{"compound": "CaRhPt2B", "space_group": "P4/mmm, no. 123", "method": "r²SCAN", "small-sphere absorption in water over the 400–700 nm range [μm²/μm³]": 15, "small-sphere absorption in water over the 700–1350 nm range [μm²/μm³]": 3.1}
{"compound": "Y2AlGe", "space_group": "Amm2, no. 38", "method": "r²SCAN", "yttrium 4d occupation number per atom": 2.0, "occupied Y 4d band center relative to the Fermi level [eV]": -1.70, "aluminum 3p occupation number per atom": 2.3, "occupied Al 3p band center relative to the Fermi level [eV]": -2.19, "germanium 4s occupation number per atom": 1.3, "occupied Ge 4s band center relative to the Fermi level [eV]": -8.76}
{"compound": "GdIrSi", "space_group": "Pnma", "method": "r²SCAN", "Gd-projected spin moment magnitude from a calculation with spin-orbit coupling [Bohr magnetons]": 7.04, "total spin magnetization with SOC [μB per formula unit]": 7.14}
{"compound": "CsCl-type LaAg", "space_group": "Pm-3m, no. 221", "method": "r²SCAN", "stiffness matrix element C11 [GPa]": 72.8, "stiffness matrix element C12 [GPa]": 46.7, "stiffness matrix element C44 [GPa]": 22.2, "lab value": "C11 60.3 GPa (270 K, elastic constant measurement), C12 43.2 GPa (270 K, elastic constant measurement), C44 20.9 GPa (270 K, elastic constant measurement)"}